Q: What does SCAN give for tetragonal CaIrO2S [P4/mmm]?
A: The density of states within about 0.2 eV of the Fermi level is 0.742 states/eV per atom.

Q: What does r²SCAN+D3(BJ)-ATM give for hexagonal WS2 [P63/mmc]?
A: The volume is 18.2 Å³ per atom.
Experiment gives it a volume of 17.68 Å³/atom (diffraction).

Task: estimate the AM05 result for InN (-4.5% biaxial strain in the (10-10) plane).
Answer: volume 15.1 Å³ per atom
In the lab, unstrained InN (P63mc) shows a volume of 15.39 Å³/atom (diffraction).

Task: estimate the DFT-PBEsol result for trigonal GaAl3As2Sb2 [P3m1].
Answer: volume 26.0 Å³ per atom

Q: What does GFN1-xTB (tight binding) give for NbMoS3Se [P3m1] (at 1 GPa) (remark: doubtful: it relaxed to a cell whose proportions differ from the given one's by over 8%)?
A: The volume is 17.1 Å³ per atom.

Q: What does DFT-PBEsol give for hexagonal ErSi2 (+2% uniaxial strain along [0001]) (remark: doubtful)?
A: The density of states within about 0.2 eV of the Fermi level is 1.968 states/eV per atom, the mean Fermi velocity is 0.975 10⁵ m/s and the energy relative to the unstrained cell is -6.918 meV/atom.

Task: estimate the DFT-PBEsol result for tetragonal Fe2Co3Ni3 [P-4m2].
Answer: formation energy -0.04 eV per atom

Task: estimate the DFT-PBEsol result for trigonal Zn3S2Se [P3m1] (+3.6% biaxial strain in the (0001) plane, other dimensions held).
Answer: mean distance to the nearest neighbour 2.384 Å, shortest distance from Zn to its first shell of neighbours 2.347 Å and longest distance from Zn to its first shell of neighbours 2.474 Å